When SnGe (F-43m) is calculated with MACE-MPA-0 (machine-learned potential) (remark: without LO-TO splitting), the highest phonon wavenumber at q = 0 (without LO–TO splitting) is 193 cm^-1.

When Ni₂KSe₂ (I4/mmm) (biaxial ε∥ = -2%, (001) plane) is calculated with DFT-PBEsol (remark: without LO-TO splitting), the highest phonon wavenumber at q = 0 (without LO–TO splitting) is 240 cm^-1.

When Sc3LaN (Pm-3m) is calculated with PET-OMat-S (machine-learned potential) (remark: without LO-TO splitting), the highest phonon wavenumber at q = 0 (without LO–TO splitting) is 246 cm^-1.

When Na₇AgO₄ (R-3m) is calculated with MACE-MPA-0 (machine-learned potential) (remark: without LO-TO splitting), the highest phonon wavenumber at q = 0 (without LO–TO splitting) is 479 cm^-1.

We ran MACE-MPA-0 (machine-learned potential) on β-GaN (remark: without LO-TO splitting) and found that its highest phonon wavenumber at q = 0 (without LO–TO splitting) is 498 cm^-1. Experimentally, GaN (F-43m) has a highest zone-centre phonon of 552 cm⁻¹.

When La4PdCuO8 (C2/m) is calculated with MACE-MPA-0 (machine-learned potential) (remark: without LO-TO splitting), the highest phonon wavenumber at q = 0 (without LO–TO splitting) is 759 cm^-1.

We ran PET-MAD-S 1.6 (machine-learned potential) on PbBiO2Cl (Cmcm) (remark: without LO-TO splitting) and found that its highest phonon wavenumber at q = 0 (without LO–TO splitting) is 519 cm^-1.

When zinc-blende CdS (F-43m) (+0.75% uniaxial deformation along [111]) is calculated with PET-OMat-S (machine-learned potential) (remark: without LO-TO splitting), the highest phonon wavenumber at q = 0 (without LO–TO splitting) is 216 cm^-1. In experiments on CdS (F-43m), the highest zone-centre phonon is 246 cm⁻¹ (film, 4.1 nm, 100 K, in situ resonant Raman).

We ran EAM (force field) on Fe₃Pd₂ (R-3m) (remark: without LO-TO splitting) and found that its highest phonon wavenumber at q = 0 (without LO–TO splitting) is 249 cm^-1.

We ran MACE-MPA-0 (machine-learned potential) on Rb₄Cl₃Br (Pmmm) (remark: without LO-TO splitting) and found that its highest phonon wavenumber at q = 0 (without LO–TO splitting) is 162 cm^-1.

When Al₂AsSb (R3m) (biaxial ε∥ = -1.5%, (0001) plane) is calculated with DFT (LDA) (remark: without LO-TO splitting), the highest phonon wavenumber at q = 0 (without LO–TO splitting) is 367 cm^-1.

We ran DFT (LDA) on 1T-ZrSe2 (P-3m1) (on the lattice of SnSe2) (remark: without LO-TO splitting) and found that its highest phonon wavenumber at q = 0 (without LO–TO splitting) is 238 cm^-1.

When YInCs₂Br₆ (Fm-3m) (lattice fixed to that of Cs₂NaYBr₆) is calculated with MACE-MPA-0 (machine-learned potential) (remark: without LO-TO splitting), the highest phonon wavenumber at q = 0 (without LO–TO splitting) is 199 cm^-1.

When SnZrBa₂O₆ (P4/mmm) (+1% biaxial strain in (001), no Poisson relaxation) is calculated with PET-OMat-S+D3(BJ) (machine-learned potential) (remark: without LO-TO splitting), the highest phonon wavenumber at q = 0 (without LO–TO splitting) is 687 cm^-1.

When BiSnCuAu (P3m1) (biaxial ε∥ = +2%, (11-20) plane) is calculated with SevenNet-l3i5 (machine-learned potential) (remark: without LO-TO splitting), the highest phonon wavenumber at q = 0 (without LO–TO splitting) is 138 cm^-1.

We ran DFT-PBEsol on SnAg₃ (Pm-3m) (remark: without LO-TO splitting) and found that its highest phonon wavenumber at q = 0 (without LO–TO splitting) is 150 cm^-1.

When NaCl-type InAs is calculated with SevenNet-l3i5 (machine-learned potential) (remark: without LO-TO splitting), the highest phonon wavenumber at q = 0 (without LO–TO splitting) is 55 cm^-1. As measured, InAs (zinc blende, F-43m) has a highest zone-centre phonon of 218.7 cm⁻¹ (300 K, micro-Raman backscattering).

When hcp Hf (P6₃/mmc) is calculated with PET-OMAD-S (machine-learned potential) (remark: without LO-TO splitting), the highest phonon wavenumber at q = 0 (without LO–TO splitting) is 116 cm^-1.

We ran PET-MAD-S 1.6 (machine-learned potential) on Ga₂Sc₂YN₅ (R-3m) (remark: without LO-TO splitting) and found that its highest phonon wavenumber at q = 0 (without LO–TO splitting) is 709 cm^-1.

We ran DFT-PBE on VNbSi₂ (Pmmm) (remark: without LO-TO splitting) and found that its highest phonon wavenumber at q = 0 (without LO–TO splitting) is 421 cm^-1.

We ran MACE-MPA-0+D3(BJ) (machine-learned potential) on Ga₃InSe₂S₂ (P3m1) (remark: without LO-TO splitting) and found that its highest phonon wavenumber at q = 0 (without LO–TO splitting) is 311 cm^-1.

When KLiTe (P4/nmm) is calculated with SevenNet-l3i5 (machine-learned potential) (remark: without LO-TO splitting), the highest phonon wavenumber at q = 0 (without LO–TO splitting) is 283 cm^-1.

When Ag₃Co (Pmm2) is calculated with EAM (force field) (remark: without LO-TO splitting), the highest phonon wavenumber at q = 0 (without LO–TO splitting) is 197 cm^-1.

When MgZnSeTe (Pmm2) (+0.5% biaxial strain in the (001) plane) is calculated with PET-OMat-S (machine-learned potential) (remark: without LO-TO splitting), the highest phonon wavenumber at q = 0 (without LO–TO splitting) is 269 cm^-1.

We ran PET-MAD-S 1.6 (machine-learned potential) on SrBaF4 (P4/mmm) (remark: without LO-TO splitting) and found that its highest phonon wavenumber at q = 0 (without LO–TO splitting) is 339 cm^-1.

When Al₂NP (R3m) is calculated with DFT-PBEsol (remark: without LO-TO splitting), the highest phonon wavenumber at q = 0 (without LO–TO splitting) is 639 cm^-1.

When ZrSiO₄ (F-43m) (-1.5% biaxial strain in (110), no Poisson relaxation) is calculated with DFT-r2SCAN (remark: without LO-TO splitting), the highest phonon wavenumber at q = 0 (without LO–TO splitting) is 1114 cm^-1. As measured, unstrained ZrSiO4 (zircon, tetragonal, I41/amd) has a highest zone-centre phonon of 1008 cm⁻¹ (Raman spectroscopy).

When FeNbSb (F-43m) is calculated with DFT-r2SCAN (remark: without LO-TO splitting), the highest phonon wavenumber at q = 0 (without LO–TO splitting) is 266 cm^-1.

When CdPbSeTe (P3m1) is calculated with PET-OMAD-S (machine-learned potential) (remark: without LO-TO splitting), the highest phonon wavenumber at q = 0 (without LO–TO splitting) is 169 cm^-1.

We ran DFT-PBE on ZrHfO4 (P-4m2) (at 12 GPa) (remark: without LO-TO splitting) and found that its highest phonon wavenumber at q = 0 (without LO–TO splitting) is 683 cm^-1.

We ran DFT-PBE on ZrN (P63/mmc) (+2.25% biaxial strain in the (10-10) plane, other dimensions held) (remark: without LO-TO splitting) and found that its highest phonon wavenumber at q = 0 (without LO–TO splitting) is 565 cm^-1.

We ran SevenNet-0 (machine-learned potential) on Ga₂ScYN₄ (Cm) (remark: without LO-TO splitting) and found that its highest phonon wavenumber at q = 0 (without LO–TO splitting) is 653 cm^-1.